DFT results

[HSEsol] GaAl2As3 (space group Cmc21): calculated smallest direct gap = 2.062 eV, hole mass (harmonic mean over directions) = 0.263 m_e
[optB88-vdW] ScPd (space group Pm-3m), Au substituting for Pd, 1 in 16: density of states within about 0.4 eV of the Fermi level = 0.753 states/eV per atom
[SCAN+rVV10] YScPt2 (space group No. 225), Hf(Sc) defect, sublattice concentration 1/8: density of states within about 0.4 eV of the Fermi level = 0.523 states/eV per atom
[optPBE-vdW] ScCu4P2 (space group No. 136), neutral V(Cu) defect, calculated in a cell of 28 atoms: density of states within about 0.4 eV of the Fermi level = 0.281 states/eV per atom
[r2SCAN meta-GGA] SrCuAlN (space group No. 129): density of states within about 0.4 eV of the Fermi level = 0.255 states/eV per atom
[r2SCAN+D3(BJ)-ATM+SOC] SrPtCuAl5 (space group No. 44), (010) slab, t_film = 10.9 Å: density of states within about 0.2 eV of the Fermi level = 0.349 states/eV per atom
[TPSS] Ti4CSb2P (space group No. 164): density of states within about 0.4 eV of the Fermi level = 0.624 states/eV per atom
[HSE06 hybrid DFT] beta-PtO2 (space group No. 58), (100) slab, t_film = 13.4 Å (remark: doubtful: it includes the strain energy of another functional's geometry): surface energy = 2.14 J/m2
[PET-MAD-S 1.6 (machine-learned potential)] Sc4PSe2S (space group No. 10), neutral V(Se) defect (site 2 of 2), 32-atom cell, chemical potentials of the pure elements: defect formation energy = 4.03 eV
[rev-vdW-DF2] In7As5Sb2 (space group C2/m), Se substituting for Sb, 1 in 4: density of states within about 0.4 eV of the Fermi level = 0.470 states/eV per atom
[DD-PBE0] Al6As5Sb (space group No. 21): calculated widest gap near the Fermi level = 1.799 eV, calculated gap between filled and empty levels = 1.799 eV
[BLYP] CaLa3In8 (space group No. 160) (remark: doubtful: it includes the strain energy of another functional's geometry): energy of formation = -0.32 eV/atom
[r2SCAN+SOC] orthorhombic IrSi, (010) slab, t_film = 4.9 Å: work function = 5.07 eV; vs experimental value: IrSi (Pnma): work function 5.08 eV (photoemission in UHV)
[EAM (force field)] Ti4Co5Cu (space group No. 123) (remark: doubtful: it relaxed to a cell whose proportions differ from the given one's by over 8%): shear modulus (Hill average) = 33.62 GPa, Young's modulus (Hill average) = 93.03 GPa, elastic constant C11 = 139.4 GPa, elastic constant C12 = 128.1 GPa, elastic constant C13 = 130.8 GPa, elastic constant C33 = 140.0 GPa
[r2SCAN meta-GGA] NpI3 (space group No. 176), (0001) slab, t_film = 6.8 Å (remark: not the ground state): largest spin moment on one atom = 4.026 μB
[PET-OMat-S (machine-learned potential)] V4Rh5 (space group I4/mmm), (100) surface, 8.0 Å film: surface energy = 2.43 J/m2
[r2SCAN meta-GGA] SrAu3Sn2 (space group No. 2), neutral V(Sn) defect (7-fold site), 24-atom cell, chemical potentials of the pure elements: defect formation energy = 0.91 eV
[DFT (PBEsol)] Hf2NiZnN (space group No. 129), (100) slab, t_film = 8.5 Å: work function = 3.94 eV
[WC] MgTiAu4, (010) film, about 9 Å thick ({001} on the underlying tetragonal axes), with Ag for the outermost Au: density of states within about 0.2 eV of the Fermi level = 0.819 states/eV per atom
[DFT (PBEsol)] Ti2CoNiSi2 (space group No. 26), (010) slab, t_film = 6.9 Å: calculated band gap = 0.00 eV
[r2SCAN+rVV10] PtTeS4 (space group No. 2): shear modulus (Hill average) = 19.33 GPa, Young's modulus (Hill average) = 49.51 GPa, Poisson's ratio (Hill average) = 0.280
[SOGGA] Heusler TiPd2Al, (110) slab, t_film = 10.9 Å: density of states within about 0.2 eV of the Fermi level = 0.780 states/eV per atom
[HSE06 hybrid DFT] MgPt5Al2 (space group No. 139) (remark: doubtful: it includes the strain energy of another functional's geometry): energy of formation = -1.03 eV/atom
[r2SCAN meta-GGA] CsLaTe2 (space group P63/mmc), Bi substituting for Te, 6.25% Bi: lattice constant a = 4.757 Å, lattice constant c = 17.96 Å, mean distance from the doped site to its 3 nearest neighbours = 3.346 Å, change in volume per atom = 0.362 %